compound	symmetry	system	method	result	experiment
cubic perovskite sodium metatantalate	-	-3% uniaxial strain along [001]	HSE06	computed E$_{g}$^dir 4.423 eV	unstrained NaTaO3 (perovskite, Pnma): band gap = 4.0 eV (approximate)
ordered Sc$_{0.6}$Ga$_{0.4}$N	C2/m	-0.75% biaxial strain in the (100) plane	PBEsol	V/N 10.4 Å^3/atom	-
Ge$_{2}$SbScTe$_{5}$	P3m1	+1.5% biaxial strain in the (0001) plane, other dimensions held	rev-vdW-DF2	computed E$_{g}$^dir 0.475 eV	-
ordered Sc$_{0.5}$In$_{0.5}$N	P4/mmm	-	MACE-MPA-0 (machine-learned potential)	bulk modulus B$_{0}$ 181 GPa	-
HfO$_{8}$Si$_{2}$Sn	I$\bar{4}$m2	-	r²SCAN	ΔE$_{f}$ -2.88 eV/atom	-
ZnGeCl6	-	sheet	HSE06@PBE	E$_{vac}$ − E$_{CBM}$ 4.66 eV	-
scheelite-type zirconium(IV) silicate	-	+1% biaxial strain in the (100) plane	PBEsol	lattice parameter c 10.57 Å; density ρ 5.121 g/cm³; average distance from each atom to its closest neighbor 1.743 Å; shortest O nearest-neighbour distance 1.662 Å; longest O bond length in the first coordination shell 1.665 Å; perpendicular strain ε$_{⊥}$ along the (100) normal -0.820 %	unstrained ZrSiO4 (I41/a): a = 4.738, c = 10.506 Å; unstrained ZrSiO4 (scheelite type, I41/a): density = 5.19 g/cm³
silver diphosphide (AgP$_{2}$)	P2$_{1}$/c	-2% biaxial strain in the (001) plane	HSE06@PBE	computed E$_{g}$^dir 1.453 eV	-
Ca$_{2}$MoO$_{6}$Zn	I4/m	-	PBEsol	electron effective mass m* 2.02 mₑ	-
Ca$_{3}$In$_{2}$Sb$_{4}$	Pnnm	-	SevenNet-0 (machine-learned potential)	bulk modulus B$_{0}$ 31 GPa	-
rhombohedral ordered In0.5Ga0.25Al0.25N	R3m, #160	-	mBJ	harmonic mean of the directional hole effective masses 0.537 mₑ	-
Cs4GaVP4	I222	-	LDA	cell length a 5.935 Å; b-axis length 7.472 Å; lattice parameter c 13.88 Å; density ρ 4.189 g/cm³; average distance from each atom to its closest neighbor 2.701 Å	-